First-principles data

At the DFT (PBEsol) level, the indium lithium oxide InLiO (C2/m) shows a V/N of 16 Å³ per atom.
At the PBEsol+D3(BJ) level, the cadmium mercury zinc sulfide CdHgZn$_2$S$_4$ (P3m1) (under biaxial strain of +3% in the (0001) plane) shows a V/N of 23 Å³ per atom.
According to DFT (PBEsol), the indium gallium phosphide In$_5$GaP$_6$ (P$\bar{4}$m2) has a V/N of 24 Å³ per atom.
According to PET-OMat-S (machine-learned potential), Co$_4$InGa intermetallic (P$\bar{6}$m2) has a V/N of 13 Å³ per atom.
At the MEAM (force field) level, CrFe$_2$ intermetallic (Fmmm) (under biaxial strain of +0.5% in the (001) plane) shows a V/N of 12 Å³ per atom.
At the DFT (PBEsol) level, Al$_5$B$_2$N$_7$ (R3m) shows a V/N of 9 Å³ per atom.
Experiment gives Pd (Fm-3m) a volume of 14.71 Å³/atom (diffraction). According to DFT (PBE), face-centered cubic Pd has a V/N of 15 Å³ per atom.
According to SevenNet-0 (machine-learned potential), SnGeSi$_2$O$_8$ (Pm) has a V/N of 10 Å³ per atom.
At the PET-MAD-S 1.6 (machine-learned potential) level, PbSiC2 (P3m1) shows a V/N of 14 Å³ per atom.
When Zn3As2 (Pn-3m) at ambient pressure is measured, the volume is 19.61 Å³/atom (diffraction). At the LAK level, the zinc arsenide Zn$_3$As$_2$ (Pn$\bar{3}$m) (under 3 GPa pressure) shows a V/N of 20 Å³ per atom.
According to CHGNet 0.3.0 (machine-learned potential), TiMnO4 (Pmn21) (remark: not the ground state) has a V/N of 11 Å³ per atom.
According to DFT (PBEsol), Ni$_3$GeSi (Cmcm) has a V/N of 12 Å³ per atom.
At the SevenNet-0 (machine-learned potential) level, Fe$_2$Co$_3$PtNi$_6$ intermetallic (Pm) (under biaxial strain of -1% in the (010) plane) shows a V/N of 11 Å³ per atom.
At the MACE-MPA-0 (machine-learned potential) level, the strontium calcium aluminum silicide SrCaAl$_4$Si$_4$ (P2/m) (under biaxial strain of -3% in the (001) plane) shows a V/N of 21 Å³ per atom.
In the lab, Ag (Fm-3m) shows a volume of 16.87 Å³/atom (diffraction). According to PET-OMat-S (machine-learned potential), Ag (Fm-3m) has a V/N of 18 Å³ per atom.
At the PET-OMat-S (machine-learned potential) level, the gallium aluminum oxide GaAlO$_3$ (Cm) (under biaxial strain of +2% in the (100) plane) shows a V/N of 10 Å³ per atom.
At the PET-OMat-S (machine-learned potential) level, Ca$_2$ZnBi$_2$ intermetallic (Ibam) shows a V/N of 31 Å³ per atom.
At the DFT (PBEsol) level, SnCN$_2$ (R$\bar{3}$m) shows a V/N of 16 Å³ per atom.
According to rev-vdW-DF2, Bi$_4$SeTe$_5$ (Cm) (under 4 GPa pressure) has a V/N of 30 Å³ per atom.
According to DFT (PBEsol), the hafnium niobium aluminum carbide Hf$_3$Nb$_3$Al$_2$C$_4$ (P3m1) (under 6 GPa pressure) has a V/N of 14 Å³ per atom.
At the optB88-vdW level, ZnSiN$_2$ (R3m) shows a V/N of 11 Å³ per atom.
According to vdW-DF-cx, chalcopyrite MgSiN2 (I-42d) has a V/N of 11 Å³ per atom.
According to DFT-LDA, In3GaSe4 (I-42m) (+0.5% biaxial strain in the (001) plane) has a V/N of 25 Å³ per atom.
According to DFT (PBEsol), Pb2FeNbO6 (P4/mmm) (+0.8% uniaxial strain along [001]) has a V/N of 12 Å³ per atom.